PBEsol+D3 gives CaClI [C2/m] (P = 2 GPa) a V/N of 29.8 Å3/atom.

PET-MAD-S 1.6 (machine-learned potential) predicts that K2SBr6 [Fm-3m] has a V/N of 30.6 Å3/atom.

GGA-PBEsol gives GaAl6P4As3 [R3m] ((11-20) biaxial strain, ε = +2%) a V/N of 22.0 Å3/atom.

BLYP predicts that Ag3AsSe4 [P-43m] has a V/N of 29.7 Å3/atom.

HSE06+D3 predicts that TeBr3 [Cm] has a V/N of 36.8 Å3/atom.

r²SCAN gives ZrRuCu2 [P4/mmm] a V/N of 14.4 Å3/atom.

GGA-PBEsol predicts that Zn3Al [Pm-3m] has a V/N of 14.8 Å3/atom.

HSE predicts that BaCu4As2 [Cmmm] (P = 10 GPa) has a V/N of 16.6 Å3/atom. In experiments on BaCu4As2 (R-3m) at ambient pressure, the volume is 18.09 Å³/atom (diffraction).

r²SCAN+D4 gives Cs3TeO3F3 [R3] a V/N of 21.4 Å3/atom.

HSE gives zinc gallium telluride [P-42m] a V/N of 30.7 Å3/atom.

rVV10 gives HfSn2Se6 [R-3] a V/N of 26.9 Å3/atom.

PET-OMat-S (machine-learned potential) gives CdSc2S4 [P-42m] a V/N of 27.2 Å3/atom.

vdW-DF2 predicts that InTe [R3m] has a V/N of 41.3 Å3/atom. Measurements on InTe (Fm-3m) find a volume of 29.22 Å³/atom (diffraction).

DFT-LDA predicts that wurtzite BP [P63mc] (+1.6% uniaxial strain along [0001]) has a V/N of 11.5 Å3/atom. As measured, unstrained BP (F-43m) has a volume of 11.68 Å³/atom (diffraction).

r²SCAN-L predicts that CsK2Ag3Sb2 [R-3m] has a V/N of 32.9 Å3/atom.

HSE predicts that Hg2ZnSeTe2 [Imm2] (-3.6% uniaxial strain parallel to [100]) has a V/N of 30.6 Å3/atom.

GGA-PBEsol gives CsIn2 [Imma] a V/N of 34.6 Å3/atom.

GGA-PBEsol gives La3Tl3S3TeSe2 [Cm] a V/N of 30.3 Å3/atom.

HSE predicts that PdAuAgCu [I-4m2] has a V/N of 15.6 Å3/atom.

SevenNet-l3i5 (machine-learned potential) predicts that Y3SeS2F3 [R32] has a V/N of 17.5 Å3/atom.

PBEsol+D3(BJ) predicts that Al3AsSb2 [I-4m2] (+1.5% uniaxial strain parallel to [001]) has a V/N of 26.3 Å3/atom.

r²SCAN predicts that AlB2-type niobium diboride ((10-10) biaxial strain, ε = -1.6%) has a V/N of 9.0 Å3/atom.

GGA-PBEsol predicts that Pd2RhAl [P4/mmm] has a V/N of 14.0 Å3/atom.

rev-vdW-DF2 gives Ta3Sb [Pm-3m] a V/N of 18.4 Å3/atom. In the lab, Ta3Sb (Pm-3n) shows a volume of 18.24 Å³/atom (diffraction).